We ran r²SCAN+rVV10 on MoNbCo2S6 (P3m1, No. 156) and found that its largest atomic magnetic moment is 1.95 μB, its magnetization is 0.00 T, its abs((N_↑ − N_↓)/(N_↑ + N_↓)) at EF is 0.00 % and its energy gain of the FM state over the most stable alternative spin configuration is -50 meV per magnetic atom.

When HfAg2SiO5 (Fmmm, No. 69) is calculated with r²SCAN, the density is 7.31 g/cm^3, the energy relative to competing phases is 82 meV atom⁻¹ and the atomization energy per atom is 5.71 eV per atom.

We ran r²SCAN on Al4Co8Fe3Zr (I4/mmm, No. 139) and found that its calculated band-gap energy is 0.00 eV.

When ordered Sn0.125Ge0.875P2 (Pm, No. 6) (start: r²SCAN) is calculated with GW (G0W0@r²SCAN), the calculated band-gap energy is 1.80 eV.

We ran r²SCAN on Ni3Ba3As4 (Fmmm, No. 69) and found that its calculated band-gap energy is 0.00 eV.

When Ba5GeN2 (Pm) (no spin) is calculated with r²SCAN, the heat of formation is -0.61 eV per atom.

When tetragonal scheelite bismuth vanadate is calculated with r²SCAN+U+rVV10, the average volume per atom is 12.6 Å^3/atom. In the lab, BiVO4 (Pbcn) shows a volume of 13.51 Å³/atom (diffraction).

We ran r²SCAN on the (116) surface of RhB (I41md) and found that its surface formation energy is 1.63 J/m^2.

When GaGe2As (R3m) is calculated with r²SCAN, the heat of formation is -0.19 eV per atom.

We ran G0W0 with spin-orbit coupling on α-tin selenide and found that its calculated band-gap energy is 0.99 eV. In experiments on it, the band gap is 0.88 eV (B29).

When a SnHgAs2(103) slab (I-42d, No. 122) is calculated with r²SCAN+rVV10, the surface formation energy is 0.57 J/m^2.

When thulium(III) sulfide (R-3c, No. 167) is calculated with GW (G0W0@r²SCAN) (remark: 4f levels left out), the calculated band-gap energy is 4.17 eV. In the lab, Tm2S3 (cubic) shows a band gap of 2.43 eV.